DFT results

vdW-DF-cx predicts that a sheet of HfZrTiSe6 (-2.4% biaxial strain in its plane) has a work function φ of 5.4 eV.
SCAN predicts that rhombohedral B13P2 (#166) (under an applied pressure of 8 GPa) has an electronic density of states near the Fermi level (within about 0.4 eV) of 0.185 states/eV per atom.
GGA-PBE gives cubic tungstia (ε_biax = +0.75% in the (110) plane) (remark: doubtful) a me* of 0.24 mₑ. Measurements on unstrained WO3 (P21/c) find an electron mass of 0.9 m_e (298 K, approximate value).
PET-OMAD-S (machine-learned potential) predicts that orthorhombic InGaAlAs3 (indium gallium aluminum arsenide) (#44) (ε_biax = +1.5% in the (100) plane) has an atomic volume of 25 Å³/atom.
SCAN gives an ultrathin sheet of iron monoselenide (FeSe) (remark: doubtful) a work function φ of 4.4 eV.
GW (G₀W₀@PBE) predicts that tetragonal LiCaSb (lithium calcium antimonide) (#129) (ε_biax = +2% in the (001) plane) has a calculated band gap of 1.8 eV.
WC predicts that AlB2-type vanadium diboride (+1.6% uniaxial deformation along [1-100], cell otherwise fixed) has an electronic density of states near the Fermi level (within about 0.2 eV) of 0.416 states/eV per atom and a mean carrier speed at the Fermi energy of 4.790 10⁵ m/s.
TPSS predicts that Al2AsSb (R3m) (-1% biaxial strain in the (11-20) plane) has a calculated band gap of 0.6 eV.
r2SCAN+rVV10 predicts that monoclinic indium(II) sulfide (InS) (#12) (ε_biax = -0.5% in the (001) plane) has a mh* (harmonic average over directions) of 0.394 mₑ, an E_strain of 0.282 meV atom⁻¹ and an average in-plane stress (tensile positive) of -0.386 GPa.
r²SCAN predicts that rhombohedral KBiO2 (potassium bismuth oxide) (#166) has a lowest optical phonon frequency at Γ (imaginary shown as negative) of -91.77 cm-1.
GGA-PBE predicts that CuAsO2 (Immm) (at 4 GPa) has an enthalpy relative to the P3m1 phase of -93.47 meV atom⁻¹.
r2SCAN+D3(BJ)-ATM gives orthorhombic ordered Zr0.25Ti0.75O2 (#65) (applied [100]–[010] shear of +4.5%) (remark: without LO-TO splitting) a highest-frequency Γ mode without LO–TO splitting of 807 cm-1.
PET-MAD-S 1.6 (machine-learned potential) gives trigonal InNa2ClBr2 (#156) a compression modulus of 22 GPa.
MACE-MPA-0 (machine-learned potential) gives C15 V2Ta (#227) (uniaxial [001] strain of +1%) an atomic volume of 15 Å³/atom. Experimentally, unstrained V2Ta (Fd-3m) has a volume of 15.29 Å³/atom (diffraction).
GGA-PBEsol gives Ba2FeNbO6 (I4/mmm) a net spin moment of 0.5 μ_B/atom.
GGA-PBEsol gives rhombohedral Ga2In3AsSb4 (#160) (ε_biax = -2.4% in the (0001) plane) an E_strain of 11.07 meV atom⁻¹ and an average in-plane stress (tensile positive) of -2.398 GPa.
GGA-PBE gives trigonal Hf3Zr3Al6C10 (hafnium zirconium aluminum carbide) (#156) (under an applied pressure of 10 GPa) an atomic volume of 12 Å³/atom.
r2SCAN+D3(BJ) gives monoclinic HfZrTi2O8 (hafnium zirconium titanium oxide) (#12) a me* of 1.27 mₑ.
PET-OMat-S (machine-learned potential) predicts that TiAlO3 (R3c) has a G_VRH of 88.03 GPa, an isotropic Young's modulus in the Voigt–Reuss–Hill (VRH) scheme of 229.1 GPa, an elastic modulus C11 of 349.1 GPa, an elastic modulus C12 of 171.6 GPa, an elastic modulus C13 of 109.7 GPa and an elastic modulus C33 of 276.8 GPa.
GGA-PBE gives PtNi3Ge2Si2 (Pm) (at 6 GPa) a calculated band gap of 0.0 eV.
DFT-LDA predicts that trigonal HfZr2O6 (hafnium zirconium oxide) (#164) has a unit-cell edge length a of 3.548 Å, a c of 8.691 Å, a crystallographic density Dx of 8.009 g/cm³ and a mean distance to the closest neighbouring atom of 2.165 Å.
PBE+U predicts that triclinic Sb4CoNi3O12 (#2) has an atomic volume of 12 Å³/atom.
r²SCAN predicts that hexagonal Cu8VO6 (copper vanadium oxide) (#185) has a net spin moment of 0.1 μ_B/atom.
PET-MAD-S 1.6 (machine-learned potential) gives Sr2CaCl6 (I4/mmm) an atomic volume of 29 Å³/atom.
HSE06@PBE predicts that monoclinic ordered Si0.5Ge0.5 (#6) (+1.6% uniaxial deformation along [010], cell otherwise fixed) has a calculated band gap of 0.7 eV. In experiments on Si0.5Ge0.5 (alloy, amorphous), the optical gap is 1.43 eV (film, hydrogenated a-Si,Ge:H, about 50 at.% Ge, magnetron sputtered, Tauc plot).
SevenNet-l3i5+D3(BJ) (machine-learned potential) predicts that anti-K2NiF4-type Sr4P2O has a formation energy per atom of -1.6 eV per atom.
GGA-PBEsol predicts that cubic BiInH6 (bismuth indium hydride) (#225) has an atomic volume of 16 Å³/atom.
PBE+U predicts that MgFe5O8 (Imm2) has a net spin moment of 0.3 μ_B/atom.
DFT-LDA predicts that tetragonal Re2MoO9 (rhenium molybdenum oxide) (#123) (ε_biax = +3% in the (110) plane) has an out-of-plane strain normal to (110) of -2.380 %.
vdW-DF-C09 predicts that tetragonal strontium hafnium oxide (#140) has an atomic volume of 14 Å³/atom.
TPSS gives tetragonal ThInTe (thorium indium telluride) (#129) a calculated band gap of 0.0 eV.
GGA-PBEsol predicts that α-yttrium trialuminide (ε_biax = -1.2% in the (0001) plane) has an electronic density of states near the Fermi level (within about 0.2 eV) of 0.389 states/eV per atom and an average in-plane stress (tensile positive) of -1.922 GPa.